Simulation summary

ordered W0.5Mo0.5 in Cmmm by LDA -> density of states within about 0.2 eV of the Fermi level 0.546 states/eV per atom, mean Fermi velocity 7.947 10⁵ m/s, energy relative to the P21/m structure -0.39 meV/atom
cubic magnesium silicide by PBE0 -> calculated band gap 1.25 eV; vs measured: band gap = 0.78 eV (antifluorite, indirect, extrapolated to 0 K, electrical measurements)
α-gallium oxide, -1.2% uniaxial strain along [11-20] by GGA-PBEsol -> mean electron effective mass 0.23 m_e; vs measured: Ga2O3 (alpha (corundum, rhombohedral), R-3c): electron mass = 0.297 m_e (film, in the basal plane, infrared ellipsometry)
Cd4SSeTe2 in Pm, +1% uniaxial strain along [010], other dimensions held by Stillinger-Weber (force field) -> energy relative to the unstrained cell 0.749 meV/atom, uniaxial stress, positive in tension 0.810 GPa
Ge3Si in R-3m, +2% biaxial strain in the (0001) plane by GGA-PBEsol -> calculated band gap 0.00 eV
Sn3SeTe2 in P-3m1 by GGA-PBE -> lowest optical phonon at the zone centre (negative if imaginary) -50.48 cm⁻¹
CoCuIn3 in P3m1 by MACE-MPA-0 (machine-learned potential) -> volume 18.6 Å³/atom
Zn2Al3 in C2/m, +2% biaxial strain in the (100) plane by LAK -> density of states within about 0.2 eV of the Fermi level 0.330 states/eV per atom
Cu4NH in P-43m, +2.4% biaxial strain in the (001) plane by PBE+D3 -> energy relative to the unstrained cell 1.631 meV/atom, mean in-plane stress, positive in tension 1.162 GPa
Sb2S3 (antimony trisulfide), freestanding sheet, -1% biaxial strain in its plane by PW91 -> ionization energy 6.14 eV
CrMn5GaGe in Amm2, +3.6% shear strain between [001] and [010] by GGA-PBEsol (remark: doubtful) -> calculated band gap 0.00 eV
Ti2TaCu6Pt3 in Pmm2 by EAM (force field) (remark: doubtful: it relaxed to a cell whose proportions differ from the given one's by over 8%) -> shear modulus (Hill average) 45.73 GPa, Young's modulus (Hill average) 124.5 GPa, Poisson's ratio (Hill average) 0.361, longitudinal speed of sound in a polycrystal 4.085 km/s, transverse speed of sound in a polycrystal 1.905 km/s, elastic Debye temperature 267.2 K
ordered InP0.5As0.5 in R3m by B3LYP+D3(BJ)-ATM -> calculated band gap 1.17 eV
Cd2SSe in Pmc21, Pmc21 order with 25% unlike pairs by GGA-PBEsol (remark: doubtful: it includes the strain energy of another functional's geometry) -> energy relative to the Pm order 1.386 meV/atom
ordered Ge0.5Si2.5N4 in Pm, +3% uniaxial strain along [010], other dimensions held by GGA-PBE -> hole mass (harmonic mean over directions) 1.052 m_e, uniaxial stress, positive in tension 13.72 GPa
3R-WSe2 in R3m by r2SCAN+rVV10 -> calculated smallest direct gap 1.704 eV; vs measured: WSe2 (P63/mmc): smallest direct gap = 1.69 eV (as the energy of the A exciton, extrapolated to 0 K, by reflectance contrast spectroscopy, on a flake 20 nm thick)